First-principles data

Compound	Space group	Case	Method	Remark	Result	lab value
BiGaO2S	P4mm	-	r2SCAN	-	elastic tensor component C13 62.26 GPa; elastic tensor component C33 142.2 GPa; elastic tensor component C44 31.74 GPa; Poisson's ratio from the Hill-averaged bulk and shear moduli 0.312; isotropic aggregate VP 4.935 km s⁻¹; transverse acoustic velocity vT in polycrystalline form 2.579 km s⁻¹	-
calcite-type FeBO3	R-3c	+2% uniaxial strain along [0001]	PBEsol	-	volume 8.9 A^3/atom	unstrained FeBO3 (R-3c): volume 8.95 Å³/atom (diffraction)
LiGaC	P63/mmc	-	HSE06@PBE	-	theoretical min. direct gap 2.485 eV	-
Ti2Si2O7	C2/m	lattice fixed to that of Sc2Si2O7	vdW-DF-cx	-	mean density of states in a window of roughly ±0.4 eV centred on EF 0.495 states/eV per atom; spin polarization near the Fermi level 95.72 %; largest local magnetic moment (spin contribution) 0.933 Bohr magnetons	-
Bi2SbSe4	Imma	-	r2SCAN	-	mean density of states in a window of roughly ±0.4 eV centred on EF 0.338 states/eV per atom	-
Fe-Pt-Co compound Fe3Pt2Co5	P4/mmm	-	r2SCAN	doubtful: it includes the strain energy of another functional's geometry	formation energy per atom -0.16 eV atom⁻¹	-
vanadium selenide (VSe)	P6_3/mmc	+2.4% biaxial strain in (10-10), no Poisson relaxation	LDA	not the ground state	net spin moment 1.38 μ_B/atom	-
Hg2Ge2SeS	P2_1/m	-	SCAN+rVV10	doubtful: it includes the strain energy of another functional's geometry	E − E(Pmm2 ordering) -5.343 meV/atom	-
LuFeNO	P4/mmm	-	PBEsol	-	elastic tensor component C12 104.1 GPa; elastic tensor component C13 91.40 GPa; elastic tensor component C33 460.1 GPa; elastic tensor component C44 97.00 GPa; largest local magnetic moment (spin contribution) 3.284 Bohr magnetons; Poisson's ratio from the Hill-averaged bulk and shear moduli 0.246	-
cadmium copper arsenide (CdCuAs)	I4_1md	-	TASK	-	mean density of states in a window of roughly ±0.2 eV centred on EF 0.279 states/eV per atom	-
manganese zinc fluoride (MnZnF4)	C2/c	-	r2SCAN	-	volume 11.6 A^3/atom	-
cesium scandium telluride (CsScTe2)	Ama2	lattice fixed to that of CsAlTe2	TPSS	-	theoretical bandgap energy 1.37 eV	-
MnPd2	Fmmm	-	AM05	-	net spin moment 0.00 μ_B/atom	-
Ir-Ni-Zn compound IrNiZn6	Pmm2	-	HISS	-	volume 13.3 A^3/atom	-
Co-Pd compound Co3Pd	Pmmn	-	PBEsol	-	mass density 10.16 g/cm^3; ⟨dNN⟩ 2.470 Å; lattice parameter a 4.080 Å; cell length b 5.099 Å; c lattice constant 4.450 Å; mean distance d_avg of the 12 nearest atoms from the Pd site 2.555 Å	-
InGa4P4Sb	R3m	-	PET-OMAD-S (machine-learned potential)	-	lowest zone-center optical phonon frequency (negative if imaginary) 29.51 cm⁻¹	-
Mn4GeC2As	P-6m2	-	PBEsol	-	volume 10.7 A^3/atom	-
Nb-Mn-Ir compound Nb5MnIr4	P4/mmm	-	LDA	-	mean density of states in a window of roughly ±0.2 eV centred on EF 0.800 states/eV per atom	-
SrFeBi2O6	R3	+2% uniaxial strain along [0001]	r2SCAN	-	largest local magnetic moment (spin contribution) 4.041 Bohr magnetons; strain energy Es 1.399 meV/atom; uniaxial stress (+ tensile, − compressive) 1.698 GPa	-
Hf4Sb2AsP	P-3m1	-	r2SCAN+SOC	-	volume 21.1 A^3/atom	-
Co-Pt-Ni compound CoPt2Ni9	P4/mmm	uniaxial [100] strain of -0.8%	PBEsol	-	net spin moment 0.67 μ_B/atom	-
C18H8N4Te2	C2/m	-	r2SCAN+D3(BJ)	-	formation energy per atom 0.14 eV atom⁻¹	-
spinel MgCr2O4	-	-	r2SCAN	not the ground state	volume 10.4 A^3/atom	volume 10.33 Å³/atom (diffraction)
Cu2BiScSe4	Pmm2	-	ωB97X	doubtful: it includes the strain energy of another functional's geometry	E − E(I-42m ordering) -2.050 meV/atom	-